Computed values

r2SCAN gives scheelite-type HfSiO4 (I41/a) a formation enthalpy of -3.38 eV per atom. As measured, HfSiO4 (I41/amd) has a formation enthalpy of -2050 kJ/mol, or -3.542 eV/atom (powder, 298 K, drop solution calorimetry). r2SCAN+rVV10 gives LaIrSb (Pnma) a formation enthalpy of -0.99 eV per atom. r2SCAN gives AcRuGe2 (Cmcm) a formation enthalpy of -0.71 eV per atom. r2SCAN+rVV10 gives Li4Re4O7SeF16 (Pm) a formation enthalpy of -2.37 eV per atom. r2SCAN+rVV10 gives calcium cadmium sulfide (Ca3CdS4) (C2/m) a formation enthalpy of -2.03 eV per atom. r2SCAN predicts that intermetallic MgCuSn (P4/nmm) has a formation enthalpy of -0.13 eV per atom. r2SCAN predicts that niobium copper phosphide (NbCu2P2) (P-3m1) has a formation enthalpy of -0.39 eV per atom. r2SCAN predicts that lithium vanadium oxide (Li2VO2) (P-3m1) has a formation enthalpy of -2.07 eV per atom. r2SCAN gives MnP-type WP (Pnma) a formation enthalpy of -0.39 eV per atom. PBE predicts that tantalum boride (TaB) (Cmcm) has a formation enthalpy of -0.82 eV per atom. r2SCAN gives zirconium titanium oxide (ZrTiO2) (P-6) a formation enthalpy of -2.81 eV per atom. HSE06 gives scandium tungsten oxide (Sc6WO12) (R-3) a formation enthalpy of -3.41 eV per atom. In the lab, Sc6WO12 (R-3) shows a formation enthalpy of -6577.2 kJ/mol.